Simulation summary

## Ta₃TiV₄Si₄ (space group I4mm)
r2SCAN meta-GGA results
ρ: 8.661 g/cm³
mean nearest-neighbor separation: 2.541 angstrom
a-axis lattice constant: 4.996 angstrom
length of lattice vector c: 13.93 angstrom
mean separation ⟨d⟩ between tantalum and its 5 closest neighbors: 2.609 angstrom
mean separation ⟨d⟩ between titanium and its 5 closest neighbors: 2.606 angstrom

## KCuHfS₃ (space group Cmcm), neutral Cu-site vacancy, 36 atoms per supercell
DD-RSH-CAM results
theoretical largest gap near EF: 1.339 eV
maximum atom-resolved spin moment: 0.094 Bohr magnetons
experiment: KCuHfS3 (Cmcm): optical gap = 1.7 eV (roughly, at an unstated temperature, by diffuse reflectance, on a powder)

## Ag₂GeTe₃ (space group Cmc2₁), (010) surface, d_slab = 11.4 Å
PBEsol+D3(BJ) results
conduction band minimum below the vacuum level: 4.56 eV

## MgSnP (space group R-3m), (0001) surface, 9.1 Å film
rVV10 results
remark: doubtful: it includes the strain energy of another functional's geometry
E_surf: 0.39 J/m2

## CdHg3Zn2S6 (space group P3m1), B substituting for Zn (site 2 of 2), 1 in 6
HSE06 hybrid DFT results
remark: doubtful: it includes the strain energy of another functional's geometry
substitution energy: 3.59 eV

## Ca7PbO4Po4 (space group I-42m)
DFT (PBEsol) results
volume: 23.9 Å³/atom

## RhPdBi₄ (space group P4/mmm), (101) surface, d_slab = 3.9 Å
DFT-LDA results
work function φ: 4.32 eV

## Ca3Ag2Zn (space group P4/mmm)
MACE-MPA-0 (machine-learned potential) results
wavenumber of the lowest-lying optical phonon at the Brillouin zone centre (negative if imaginary): 56.89 cm⁻¹

## Nb₃Ni₅Sb₅ (space group C2), neutral Nb self-interstitial, relative to the pure elements, supercell of 26 atoms
DFT (PBEsol) results
formation enthalpy: 0.88 eV

## TiAl7 (space group C2/m), neutral Al vacancy (site 2 of 4), 32-atom cell, Al-rich
SCAN+rVV10 results
remark: doubtful: it includes the strain energy of another functional's geometry
formation enthalpy: 0.81 eV

## Ru₃CuAl₂ (space group P3̄m1), (112̄0) surface, d_slab = 6.3 Å
r2SCAN meta-GGA results
N(E) within ~0.2 eV of EF: 1.176 states/eV per atom

## TiV2Ru (space group F-43m), neutral V-on-Ti antisite, 32-atom cell
HSE06 hybrid DFT results
N(E) within ~0.4 eV of EF: 0.911 states/eV per atom

## FePd2Cu (space group P4/mmm), (110) surface, 7.7 Å film
HSE06 hybrid DFT results
total magnetic moment per atom: 0.98 μB/atom

## KTlO (space group C2/m)
PBEsol+D3(BJ) results
theoretical bandgap: 1.06 eV

## BeZn2Hg2Te5 (space group Pm)
r2SCAN-L results
direction-averaged hole mass mh (harmonic mean): 0.163 m_0
median ħω of optical transitions: 3.767 eV

## calcium monoaluminate (CaAl₂O₄) (space group P2₁/m), Zr substitutional on Al (site 2 of 2), 1-in-8 replacement
PET-OMat-S (machine-learned potential) results
substitution energy: 2.29 eV

## Ir₂BiO₆ (space group P3̄1m)
HISS results
remark: not the ground state
total magnetic moment per atom: 0.32 μB/atom

## Ba₂CdSe₂F₂ (space group P4̄m2), neutral Se-site vacancy, relative to the pure elements, supercell of 28 atoms
DFT (PBEsol) results
formation enthalpy: 2.93 eV

## Y3Co2Sn3 (space group C2/m), (010) surface, 10.8 Å film
HSE12s results
N(E) within ~0.2 eV of EF: 0.579 states/eV per atom

## K2NiF4-type Sr₂CrO₄, (001) surface, d_slab = 12.6 Å
DFT-LDA results
work function φ: 2.74 eV

## Cd₃Zn₅O₈ (space group P3m1), Ni substitutional on Zn (site 5 of 5), 1-in-15 replacement
vdW-DF-cx results
remark: doubtful: the moment doesn't fit the electron count, so bands are partly filled on this k-mesh
total magnetization of the cell: 2.125 Bohr magnetons
maximum atom-resolved spin moment: 1.647 Bohr magnetons

## MgCdSSe (space group P4/mmm)
HSE06 hybrid DFT results
volume: 20.6 Å³/atom

## Fe₃Pt₂ (space group I4/mmm)
DFT (PBEsol) results
remark: doubtful: it relaxed to a cell whose proportions differ from the given one's by over 8%
total magnetic moment per atom: 1.80 μB/atom

## MgAg₂GeS₄ (space group Pmn2₁)
optB88-vdW results
remark: doubtful: it includes the strain energy of another functional's geometry
ΔHf: -0.67 eV per atom